D0a NbNi3, Fe on the Nb site, substitution level 1/8 / GGA-PBEsol / density of states within about 0.4 eV of the Fermi energy 0.723 states/eV per atom / spin polarization near the Fermi level -4.11 % / total magnetic moment per cell 3.398 μ_B / highest spin magnetic moment among all atomic sites 2.747 μ_B
NiSb2 (nickel antimonide) (space group Pnnm) / MS2 / density of states within about 0.4 eV of the Fermi energy 0.430 states/eV per atom
Pb5S3Te2 (space group R-3m) / PET-MAD-S 1.6 (machine-learned potential) / average volume per atom 29.9 Å³ per atom
fcc Ir (space group Fm-3m), neutral Ir vacancy, 27-atom cell, from the pure elements / PET-OMAD-S (machine-learned potential) / E_form 2.20 eV [expt.: Ir (Fm-3m): vacancy formation energy = 1.97 eV]
B20 MnSi / GGA-PBEsol / average volume per atom 11.2 Å³ per atom [expt.: volume = 11.84 Å³/atom (diffraction)]
TaWN2 (tantalum tungsten nitride) (space group Pmc21), (010) face, 5.8 Å thick film / GGA-PBE / average nearest-neighbor distance 2.124 Å / distance between the top and bottom atomic planes of the slab 4.132 Å / shortest interatomic contact 2.093 Å
α-HgI2 (space group P42/nmc), sheet, 3 layers / r²SCAN+D3(BJ) / E_vac − E_VBM 6.28 eV
rock-salt AgCl (space group Fm-3m), (001) surface, 16.8 Å film / r2SCAN meta-GGA / conduction band minimum below the vacuum level 4.24 eV [expt.: AgCl (Fm-3m): electron affinity = 3 eV]
Hf4S4Te3Se, 2D sheet / PET-MAD-S 1.6 (machine-learned potential) / ω_max(Γ) of the simulation cell 292.9 cm^-1
Cu2O (copper oxide) (space group P42/nnm), Mn on the Cu site, biaxial ε_∥ = -1.5% on (001), doping level 1/16 / r2SCAN meta-GGA / total magnetic moment per cell 4.032 μ_B / highest spin magnetic moment among all atomic sites 3.361 μ_B
CsGaTeS (space group Cc) / MS2 (remark: doubtful: it includes the strain energy of another functional's geometry) / CsGaS2–CsGaTe2 mixing energy (C2/c endmembers as reference) 15.11 meV per atom
Mn2SbBi (space group P-6m2), (11-20) face, 6.3 Å thick film / GGA-PBE / WF 4.22 eV
TiNi3-type ThPd3 / r2SCAN meta-GGA / average volume per atom 18.5 Å³ per atom
Ag-Cu-Al compound Ag2Cu2Al (space group I4mm), neutral Ag-site vacancy (next to 8 Ag and 5 Cu), 25-site supercell / DFT-LDA / density of states within about 0.4 eV of the Fermi energy 0.272 states/eV per atom
Nb2Cd3P4 (niobium cadmium phosphide) (space group P-43m) / LAK (remark: doubtful: it includes the strain energy of another functional's geometry) / E_form -0.08 eV per atom
La5YO9 (lanthanum yttrium oxide) (space group P3m1), Zr on the La site (site 1 of 5), 6.67% Zr doping / DFT-LDA (remark: doubtful) / total magnetic moment per cell 0.312 μ_B / highest spin magnetic moment among all atomic sites 0.047 μ_B
2H-GaAs, (11-20) face, 12.0 Å thick film / PET-OMAD-S (machine-learned potential) / surface energy γ 0.59 J m⁻² [expt.: GaAs (zinc-blende, F-43m): surface energy = 0.86 J/m² ((110) face)]
cubic SrZrO3 (space group Pm-3m) / GGA-PBE / mean electronic dielectric constant ε_∞ 4.585 / n_avg (long-wavelength limit, mean over directions) 2.141 / Δn (n_e − n_o) 0.000
InAl2P2As (space group P3m1), (11-20) face, 6.0 Å thick film / r2SCAN meta-GGA / E_vac − E_VBM 5.68 eV
ThCu2Si2 (space group I4/mmm), (100) surface, 4.1 Å film / GGA-PBEsol / surface energy γ 1.83 J m⁻²
ordered Al0.5In1.5O3 (space group R3) / DFT-LDA / v_t (polycrystal) 3.447 km/s / Θ_D (elastic) 512.2 K
Ta-V compound TaV (space group Cmmm) / MACE-MPA-0 (machine-learned potential) / E_form 0.07 eV per atom
V2TaNbO8 (space group Immm) / GGA-PBEsol / density of states within about 0.4 eV of the Fermi energy 0.528 states/eV per atom / spin polarization near the Fermi level 85.94 % / highest spin magnetic moment among all atomic sites 1.523 μ_B
Pd-Ni-Al-Bi compound PdNiAlBi (space group Pmn21), (110) face, 10.5 Å thick film / GGA-PBE / surface energy γ 0.81 J m⁻²